Computed values

[PET-OMAD-S (machine-learned potential)] orthorhombic iron(II) disulfide, biaxially strained by -1% in the (001) plane: lowest optical phonon at the zone centre (negative if imaginary) = 198.5 cm⁻¹
[r2SCAN+rVV10] Co4SiGe3 (Cm): volume = 12.6 Å³/atom
[GLLB-SC] GeSi2O6 (C2), -2.4% equibiaxial strain in (001), other strain components zero: calculated band gap = 8.17 eV
[DFT-PBE] PdIrGe (P4/nmm): density of states within about 0.2 eV of the Fermi level = 0.701 states/eV per atom, Drude plasma energy (mean over directions) = 4.429 eV, Drude plasma energy (in the basal plane) = 4.705 eV, Drude plasma energy (along c) = 3.818 eV, resistivity times mean free path, ρλ (mean over directions) = 10.79 10⁻¹⁶ Ω m², resistivity times mean free path, ρλ (in the basal plane) = 9.944 10⁻¹⁶ Ω m²
[DFT-PBE] HfSnSe4 (Imma): density of states within about 0.4 eV of the Fermi level = 0.226 states/eV per atom
[r2SCAN+SOC] LiBiTi2O6 (R3), +2% biaxial strain in the (0001) plane, other dimensions held: calculated smallest direct gap = 3.047 eV
[DFT-PBE] Sn3SiO8 (Immm) (remark: without LO-TO splitting): top optical phonon = 771 cm-1
[DFT-PBE] LiNb2AgO6 (R32): volume = 11.8 Å³/atom
[vdW-DF-cx] Co2Pd2SiGe (Pm) (remark: doubtful: it includes the strain energy of another functional's geometry): energy of formation = -0.40 eV/atom
[DFT (r2SCAN)] Mg2ZnO3 (P-3m1), biaxially strained by +1.2% in the (0001) plane: volume = 9.6 Å³/atom
[DFT-PBE] Sc2AlGaO6 (R3), biaxially strained by +2.4% in the (0001) plane: strain normal to the (0001) plane = -1.796 %
[DFT-PBEsol] GaBP2 (P-4m2), biaxially strained by -3% in the (001) plane: volume = 14.8 Å³/atom
[r2SCAN+rVV10] Si7C6Ge (R3m), at a pressure of 2 GPa: volume = 11.7 Å³/atom
[DFT (r2SCAN)] NbMoS4 (P-6m2): density of states within about 0.2 eV of the Fermi level = 0.417 states/eV per atom
[PET-MAD-S 1.6 (machine-learned potential)] K2AgSbS4 (Fddd): lowest optical phonon at the zone centre (negative if imaginary) = -28.18 cm⁻¹
[DFT-PBEsol] palmierite-type strontium orthovanadate, ε_[0001] = -1.2%, uniaxial: energy relative to the unstrained cell = 1.056 meV/atom, uniaxial stress, positive in tension = -1.987 GPa
[PET-OMAD-S (machine-learned potential)] Y2Sc2InN5 (R3m): lowest optical phonon at the zone centre (negative if imaginary) = 87.07 cm⁻¹
[DFT-PBEsol] Pb2Sn2I7Br, sheet, +2% biaxial strain in its plane (remark: doubtful): electron affinity = 4.08 eV
[DFT-PBE] MgZnO2 (R-3m), -2.4% equibiaxial strain in (0001), other strain components zero: calculated band gap = 2.67 eV; vs measured: MgZnO2 (alloy, P63mc): band gap = 4.5 eV (film)
[GFN1-xTB (tight binding)] In3PAs2 (Imm2): lowest optical phonon at the zone centre (negative if imaginary) = 26.34 cm⁻¹
[PW91] Ta2NbN3 (P-6) (remark: doubtful): density of states within about 0.2 eV of the Fermi level = 0.114 states/eV per atom
[DFT (r2SCAN)] AgNi (P4/mmm): net moment = 0.20 μB/atom
[DFT-PBEsol] MgHgZnS3 (P3m1): density = 5.960 g/cm³, mean distance to the nearest neighbour = 2.583 Å, lattice constant a = 3.694 Å, lattice constant c = 9.113 Å, mean distance from the Hg site to its 6 nearest neighbours = 2.722 Å
[PET-OMAD-S (machine-learned potential)] AgCuSn (I4/mmm), +2.4% uniaxial strain along [110]: energy relative to the unstrained cell = 2.167 meV/atom, uniaxial stress, positive in tension = 1.531 GPa